Computed values

| Crystal | Space group | measured | Theory | V/N [Å3/atom] |
|---|---|---|---|---|
| Ruddlesden-Popper Sr₂TiO₄ | I4/mmm, No. 139 | volume 13.58 Å³/atom (diffraction) | r2SCAN meta-GGA | 13.6 |